Simulation summary

According to GGA-PBEsol, lead titanium tantalum oxide (Pb₂TiTaO₆) [P4/mmm] has a cell volume per atom of 12.7 Å3/atom.
At the GGA-PBE level, titanium digermanide (TiGe₂) [Cmcm] shows a cell volume per atom of 16.4 Å3/atom. Experiment gives TiGe2 (Fddd) a volume of 15.97 Å³/atom (diffraction).
According to r2SCAN meta-GGA, Si2GeSn [P3m1] has a cell volume per atom of 24.2 Å3/atom.
At the GGA-PBEsol level, W₂In₂PC [Amm2] shows a cell volume per atom of 16.6 Å3/atom.
According to MACE-MPA-0 (machine-learned potential), TiSi [Cmmm] (+0.5% biaxial strain in the (010) plane) has a cell volume per atom of 14.4 Å3/atom.
According to GGA-PBEsol, dhcp cobalt has a cell volume per atom of 10.5 Å3/atom. In experiments on Co (Fm-3m), the volume is 11.13 Å³/atom (diffraction).
According to GGA-PBE, rhodium iridium oxide (RhIrO₄) [Cmmm] (-2% isotropic strain within the (100) plane) has a cell volume per atom of 10.5 Å3/atom.
According to PET-OMAD-S (machine-learned potential), gallium vanadium sulfide (GaVS₄) [Cmmm] has a cell volume per atom of 18.4 Å3/atom.
At the GFN1-xTB (tight binding) level, ordered Sn₀.₅Ge₀.₅ [P6₃mc] shows a cell volume per atom of 28.3 Å3/atom.
According to SevenNet-0 (machine-learned potential), μ-Ta₇Co₆ has a cell volume per atom of 14.4 Å3/atom.
According to GGA-PBEsol, cobalt iridium nickel silicide (CoIrNi₂Si₈) [R3̄m] (+1% [0001] uniaxial strain) has a cell volume per atom of 13.5 Å3/atom.
At the revPBE level, WMoSiN [Pmm2] shows a cell volume per atom of 13.1 Å3/atom.
According to GGA-PBEsol, ordered CdS₀.₅Te₀.₅ [P3m1] has a cell volume per atom of 29.4 Å3/atom.
At the PBE+D3(BJ) level, Bi₃AsSe₂S [Cm] (under an applied pressure of 8 GPa) shows a cell volume per atom of 22.5 Å3/atom.
According to SevenNet-l3i5 (machine-learned potential), ZrGeSiO6 [P2] has a cell volume per atom of 18.7 Å3/atom.
According to PBE+U, La₃Co₅GeO₁₄ [P1] has a cell volume per atom of 13.3 Å3/atom.